Calculated properties

compound  space group  case  measured  functional  remark  volume [Å3/atom]
orthorhombic TlRb2PO4  Imm2, orthorhombic  -  -  DFT (r2SCAN)  -  19
tetragonal Rb2TeO2F4  I4/m, tetragonal  -  -  MS-PBEl  -  22
KSeO2H  P21/m  -  -  DFT-PBEsol  -  17
cubic CrNb3C4  Pm-3m, cubic  (001)-plane biaxial strain: +2%  -  HISS  -  11
rhombohedral Ni2LaGe  R-3m, rhombohedral  -  -  DFT-PBEsol  -  18
InGaS2  Pmn21  -  -  DFT-PBEsol  doubtful: it relaxed to a cell whose proportions differ from the given one's by over 8%  21
rhombohedral YOBr  R-3m, rhombohedral  -  -  r²SCAN+D3(BJ)  -  21
Hf2FePd9  P-3m1  -  -  HISS  not the ground state  15
RbIO3  R3m  -  RbIO3 (Pm-3m): volume 18.47 Å³/atom (diffraction)  DFT (r2SCAN)  -  19
monoclinic GaKSe2  C2/c, monoclinic  -  -  DFT-PBEsol  -  29
PbZnSn2Sb4  I-4  at 4.5 GPa  -  hybrid DFT (HSE06)  -  33
rhombohedral SnMgBr6  R-3, rhombohedral  (0001)-plane biaxial strain: +1.5%  -  DFT-PBEsol  -  29
tetragonal In2SbTe  P4/mmm, tetragonal  -  -  DFT-PBEsol  -  28
tetragonal AlLaLi2O4  I-42m, tetragonal  -  -  optB88-vdW  -  12
hexagonal Zr3N2S  P63/mmc, hexagonal  -  -  DFT-PBEsol  -  13
ThO2  Fm-3m  at 9 GPa  ThO2 (Fm-3m) at ambient pressure: volume 14.63 Å³/atom (diffraction)  PET-MAD-S 1.6 (machine-learned potential)  -  14
WRu3Si2  P4/mmm  -  -  DFT (r2SCAN)  -  13
triclinic AlAsS3Se  P1, triclinic  -  -  DFT (r2SCAN)  -  25
tetragonal Sc2O  P4/nmm, tetragonal  -  -  hybrid DFT (HSE06)  -  15
NaBC  P63/mmc  -  -  PET-MAD-S 1.6 (machine-learned potential)  -  9
alpha-PbO2-type TiO2  -  -  TiO2 (P42/mnm): volume 10.40 Å³/atom (diffraction)  DFT-PBEsol  doubtful: two programs disagree under PBEsol  10
orthorhombic AlScN2  Pmmn, orthorhombic  ε_[100] = +3%, uniaxial  -  DFT-PBEsol  -  10
monoclinic PtVGe  P21/m, monoclinic  (100)-plane biaxial strain: +1.5%  -  PET-OMat-S (machine-learned potential)  -  15
tetragonal CuPdMnGe2  I-4m2, tetragonal  -  -  N12  -  15